Calculated properties

CdCN2 in R-3m by Boltzmann equation in r2SCAN → share of the lattice thermal conductivity that is tunnelling between modes at 300 K by the Boltzmann equation in r2SCAN 8.00 %, ratio of the best direction's lattice thermal conductivity to the worst's at 300 K by the Boltzmann equation in r2SCAN 1.66, lattice thermal conductivity in r2SCAN at 300 K in the worst direction 5.50 W/(m K), mean width of the phonons, as a share of their frequency, at 300 K by the Boltzmann equation in r2SCAN 4.60 %, mean lattice thermal conductivity at 300 K by the Boltzmann equation in r2SCAN 6.75 W/(m K)
AgSSb in Pnma by HSEsol → volume 26.2 Å³ per atom
S4SiSr2 (10-1) in P21 by r2SCAN → ionization energy 4.82 eV
AlSSi in R-3m by r2SCAN → electron-phonon coupling λ with 0.1 holes per atom in r2SCAN 2.14, logarithmic mean energy of the phonons that couple with 0.1 holes per atom in r2SCAN 6.7 meV, superconducting temperature by anisotropic theory with 0.1 holes per atom in r2SCAN 15.3 K, superconducting temperature with 0.1 holes per atom in r2SCAN 15.4 K
AlGaO6Zn3 in R3m, temperature: 300 by Boltzmann equation in PET-MAD, on a structure that the potential relaxed and DFT didn't → share of the lattice thermal conductivity that is tunnelling between modes at 300 K by the Boltzmann equation in a learned potential 2.64 %, share of the heat-carrying phonons' scattering that is by four-phonon collisions at 300 K by the Boltzmann equation in a learned potential 7.7 %, free path beyond which half of the heat is carried at 300 K by the Boltzmann equation in a learned potential 32.7 nm, lattice thermal conductivity along a at 300 K by the Boltzmann equation in a learned potential 15.67 W/(m K), lattice thermal conductivity along b at 300 K by the Boltzmann equation in a learned potential 15.67 W/(m K), lattice thermal conductivity along c at 300 K by the Boltzmann equation in a learned potential 9.80 W/(m K)
AsInTe3 in P21/m by r2SCANh → magnetic moment 0.00 μB per atom
Al3AsSe3 in Cm by an optimally tuned hybrid (PBE-based) → tuned share of exact exchange at short range 39.7 %, spread of the Wannier function that it's tuned on 2.27 Å²
ordered Hg0.25Zn0.75Te in I-42m by r2SCAN+rVV10 → volume 29.6 Å³ per atom
As2Cu4Na in R-3m by r2SCAN+rVV10 → formation energy -0.18 eV per atom
Al2Ge3Ho2 in C2/m by r2SCAN (remark: 4f moments left out) → magnetic moment 0.00 μB per atom
In3Ru in P42/mnm by r2SCAN → lattice thermal conductivity along a at 300 K by the Boltzmann equation in r2SCAN 3.99 W/(m K), lattice thermal conductivity along b at 300 K by the Boltzmann equation in r2SCAN 3.99 W/(m K), lattice thermal conductivity along c at 300 K by the Boltzmann equation in r2SCAN 3.33 W/(m K), free path beyond which half of the heat is carried at 300 K by the Boltzmann equation in r2SCAN 49.2 nm, mean lattice thermal conductivity with one isotope of each element at 300 K by the Boltzmann equation in r2SCAN 3.79 W/(m K), share of the heat-carrying phonons' scattering that is by four-phonon collisions at 300 K by the Boltzmann equation in r2SCAN 6.5 %; vs observed: thermal conductivity 2 W/(m K) (polycrystal, 290 K, steady state)
Sn2Te3 in R-3m by optB86b-vdW → volume 31.5 Å³ per atom